At the PBE+D4 level, As_Si in FeB-type lanthanum monosilicide (site fraction 1/16) shows a DOS within ~0.4 eV of EF of 0.736 states/eV per atom.
According to LDA, the (1 1 0) face of CsCl-type ScRh (9.0 Å thick layer) (remark: doubtful: it includes the strain energy of another functional's geometry) has a surface energy γ of 1.9 J/m^2.
At the PBE+D3(BJ) level, ZrSe3 (P21/m) shows a volume of 23 A^3/atom. In the lab, ZrSe3 (P21/m) shows a volume of 23.89 Å³/atom (diffraction).
At the GGA-PBE level, the (11-20) surface of MgHgO2 (P3m1) (8.4 Å film) shows an E_vac − E_VBM of 5.5 eV.
According to GGA-PBEsol, Al substituting for Sn in β-Sn (I41/amd) (12.5% Al) has a DOS within ~0.4 eV of EF of 0.469 states/eV per atom.
According to GGA-PBE, the (11-20) face of barium magnesium phosphide BaMg2P2 (No. 164) (13.2 Å thick layer) has an electron affinity of 2.6 eV.
According to LDA, TiVWMoS8 (Pmm2) (remark: doubtful: it includes the strain energy of another functional's geometry) has an energy relative to the composition-weighted average of V2WMoS8 and Ti2WMoS8 in their Pmm2 forms of 2.732 meV atom⁻¹.
At the WC level, a (10-10) surface slab of magnesium oxide (MgO) (~12 Å thick, outermost Mg replaced by Ni) shows an electron work function of 5.5 eV.
According to GGA-PBEsol, the (0001) face of ilmenite lithium niobate (14.2 Å thick layer) has an electron affinity of 2.8 eV. In the lab, LiNbO3 (R3c) shows an electron affinity of 1.5 eV.
At the PET-MAD-S 1.6 (machine-learned potential) level, the (0 1 0) face of SnSiO4 (No. 14) (6.8 Å thick layer) shows a surface energy γ of 1.2 J/m^2.
At the PET-OMAD-S (machine-learned potential) level, the indium aluminum sulfide InAlS3 (No. 8) shows a formation energy per atom of -0.8 eV atom⁻¹.
At the HSEsol level, the (11-20) surface of Cd2SeTe (P3m1) (11.3 Å film) shows an E_vac − E_VBM of 6.1 eV.
According to r²SCAN, the (1 0 0) face of intermetallic Ni3Sn (No. 59) (8.4 Å thick layer) has an electron work function of 4.8 eV.
At the revPBE+U level, a (100) surface slab of titanium niobium oxide TiNbO4 (approximately 10 Å in thickness, {110}-oriented in the parent tetragonal frame, selenium in place of the outermost oxygen) shows an electron work function of 5.0 eV.
At the GGA-PBE level, Zn substituting for Al (12-fold site) in Y3Ti3Al2C2 (Cmm2) (1 in 6) shows a DOS within ~0.4 eV of EF of 0.664 states/eV per atom.
According to PET-OMAD-S+D3(BJ) (machine-learned potential), V_Te⁰ (site 5 of 6) in BiSb5Se3Te6 (No. 8) (vs. pure elements, 45 atoms/cell) has a ΔEf of 1.6 eV.